Calculated properties

Zn3Al2SnO8 (Cm) / HSE03 / calculated direct band gap: 3.386 eV
ordered MgS0.125Se0.5Te0.375 (P3m1, no. 156) / PBE / calculated direct band gap: 1.534 eV
rutile GeO2 (P42/mnm) / HSE06@PBE / calculated direct band gap: 2.958 eV; vs expt.: band gap 4.6 eV (rutile)
ordered YSc0.5In0.5N2 (Cm, no. 8), +2% biaxial strain in (001), no Poisson relaxation / PBE0+D3(BJ)-ATM / calculated direct band gap: 3.006 eV
ScSbSeTe2, two-dimensional structure / PBE / calculated direct band gap: 0.885 eV
ordered CdBiS2I0.5Br0.5 (Cm, no. 8) / PBEsol+D3(BJ) / calculated direct band gap: 1.658 eV
RbCaBr2I (Pmma, no. 51), same cell size and shape as CsCaBr2I / HSE06@PBE / calculated direct band gap: 4.386 eV
zinc-blende Si0.5Ge0.5, +1.6% biaxial strain in (110), no Poisson relaxation / PBE0@PBE / calculated direct band gap: 2.690 eV
LaBiAl2O6 (Imm2) / LDA / calculated direct band gap: 3.341 eV
ordered Ga0.75Al0.25N (P3m1, no. 156), +0.8% [0001] uniaxial strain / LAK / calculated direct band gap: 2.931 eV; vs expt.: Ga0.75Al0.25N (alloy, P63mc): band gap 3.95 eV (film, 106 nm, 300 K, spectroscopic ellipsometry)
GeSi7 (I-42m), -1.5% biaxial strain in the (001) plane / HSE06@PBE / calculated direct band gap: 1.300 eV
wurtzite BP, at p = 10 GPa / HSE06@PBE / calculated direct band gap: 3.619 eV; vs expt.: BP (F-43m): smallest direct gap 4.25 eV (film, photo- and electroreflectance)
CsKSnCl6 (F-43m) / GW (G0W0 from PBE) / calculated direct band gap: 5.124 eV
WSTe (R3m, no. 160) / rev-vdW-DF2 / calculated direct band gap: 1.474 eV
wurtzite AlSb, +3% [11-20]/[0001] shear strain / PBE / calculated direct band gap: 0.892 eV; vs expt.: unstrained AlSb (F-43m): smallest direct gap 2.15 eV
MgGeSi2O7 (C2) / LDA / calculated direct band gap: 3.729 eV
beta-Si3N4, at p = 9 GPa / HSE06@PBE / calculated direct band gap: 6.163 eV; vs expt.: Si3N4 (cubic spinel, Fd-3m) at ambient pressure: band gap 4.8 eV (powder, soft X-ray absorption and emission spectroscopy)
tetragonal LiInO2, +2.4% (001) biaxial strain / GLLB-SC / calculated direct band gap: 4.190 eV
CdZnNbVO7 (P1, no. 1), -1% (001) biaxial strain / PBEsol0 / calculated direct band gap: 5.121 eV
SnMgO2, sheet, -3% uniaxial strain along a shortest lattice vector / PBE / calculated direct band gap: 2.950 eV
pyrite-type RuS2 (Pa-3, no. 205), +1.5% biaxial strain in (001), no Poisson relaxation / LDA / calculated direct band gap: 0.906 eV; vs expt.: unstrained RuS2 (Pa-3): smallest direct gap 1.85 eV
ordered Sn0.75Ge0.25Se (Cm, no. 8) / r2SCAN (remark: doubtful: the gap is so narrow that the bands may be crossed or inverted) / calculated direct band gap: 0.796 eV
SrZnSn2O6 (R3, no. 146), same cell size and shape as ZnCdSn2O6 / PBEsol / calculated direct band gap: 1.974 eV
tetragonal CaC2 / HSE06@PBE / calculated direct band gap: 3.766 eV